BaSnO₂ (P4mm) by rev-vdW-DF2 => electron band mass 0.46 m_e
Cd₃PBi (Cmme) by DFT-PBE => average DOS within approximately ±0.2 eV of the Fermi level 0.364 states/eV per atom
Ta₄NbMo₃C₄ (Pm) by DFT-r2SCAN => average volume per atom 13.4 Å^3/atom
TiTaRu₂ (P4/mmm), +1% axial strain in the [001] direction by PET-OMat-S (machine-learned potential) (remark: without LO-TO splitting) => ω_max(Γ) 270 cm⁻¹
K2NiF4-type Ba₂SnO₄ by rigid-ion Morse (force field) (remark: without LO-TO splitting) => ω_max(Γ) 681 cm⁻¹
Sn₄S₅Te₃ (Cm) by PBE+D3(BJ) => unit-cell parameter a 25.36 Å, cell length b 3.807 Å, cell length c 6.617 Å, density ρ 5.434 g cm⁻³, mean NN distance 2.685 Å, conventional unit cell angle β 103.1 °
AgPt3Au2 (C2), +1.6% biaxial strain in the (001) plane by optB88-vdW => average DOS within approximately ±0.2 eV of the Fermi level 0.686 states/eV per atom
Re₂HgGa (P4/mmm) by PET-OMat-S (machine-learned potential) => polycrystalline shear modulus in the Voigt-Reuss-Hill approximation 33.56 GPa, E_Hill 79.55 GPa, single-crystal elastic constant C11 63.42 GPa, single-crystal elastic constant C12 15.10 GPa, single-crystal elastic constant C13 56.20 GPa, single-crystal elastic constant C33 104.7 GPa
Ag2PtF6 (P-3m1) by DFT-PBE => calculated lowest direct band-gap energy E_dir 2.135 eV
Gd₂Zn₁₇ (R3̄m) by DFT-PBE => density ρ 7.659 g cm⁻³, mean NN distance 2.638 Å, unit-cell parameter a 9.012 Å, cell length c 13.19 Å, mean distance between the gadolinium site and the 19 closest atoms 3.295 Å [lab value: a = 8.994, c = 13.169 Å (diffraction)]
MgSnO₂ (Cm) by DFT-PBE => average volume per atom 16.3 Å^3/atom
VMo2N3 (P-6m2) by DFT-PBEsol => average DOS within approximately ±0.4 eV of the Fermi level 0.487 states/eV per atom
Ta₃VO₁₀ (Pm), cell parameters taken from Ta₃NbO₁₀ by DFT (LDA) => orientationally averaged effective hole mass (harmonic average) 2.847 m_e
WMoS₂Se₂ (R3m) by PBE+D3(BJ) => unit-cell parameter a 3.218 Å, cell length c 37.14 Å, density ρ 7.505 g cm⁻³, mean NN distance 2.448 Å
CrMo3N2 (C2/m) by PET-OMat-S (machine-learned potential) => average volume per atom 11.6 Å^3/atom
Ga5AlN4P2 (P3m1), -1.5% biaxial strain in the (0001) plane by DFT-PBE => average volume per atom 14.0 Å^3/atom